{"compound": "PdSe", "space_group": "P42/mbc, no. 135", "method": "BEEF-vdW", "calculated bandgap [eV]": 0.19, "experiment": "PdSe (B34, P42/m): band gap 0.2 eV (polycrystal, thermal gap, n-type)"}
{"compound": "L21 Ni2HfGa", "method": "HSE06+D3", "net spin moment [Bohr magnetons per atom]": 0.12}
{"compound": "2D layered perovskite Cs3Sb2I9", "method": "GGA-PBE", "mean atomic volume [Å3/atom]": 49.4, "experiment": "volume 46.04 Å³/atom (diffraction)"}
{"compound": "rocksalt CaSe", "space_group": "Fm-3m, no. 225", "system": "r2SCAN+rVV10 optimized structure", "method": "r2SCAN meta-GGA", "remark": "of the electrons alone, at long wavelengths", "refractive index (RI)": 2.26, "birefringence": 0.000, "experiment": "refractive index 2.274 (B1, at 589 nm)"}
{"compound": "Lu5Si3", "space_group": "P63/mcm", "method": "r²SCAN+D4", "a-axis lattice constant [Å]": 8.169, "lattice parameter c [Å]": 6.110, "experiment": "a = 8.21 Å"}
{"compound": "LaAu2Ge2", "space_group": "I4/mmm", "method": "HSE06, corrected for spin-orbit coupling", "formation enthalpy [eV/atom]": -0.67}
{"compound": "defect chalcopyrite HgIn2Te4", "method": "RPBE", "formation enthalpy [eV/atom]": -0.29}
{"compound": "chalcopyrite CdGeP2", "space_group": "I-42d", "method": "RPBE", "remark": "of the electrons alone, at long wavelengths", "refractive index (RI)": 3.59, "birefringence": 0.0845, "experiment": "refractive index 3.15 (chalcopyrite, at 10600 nm), size of the birefringence 0.0135 (at 2100 nm, optically positive, prism)"}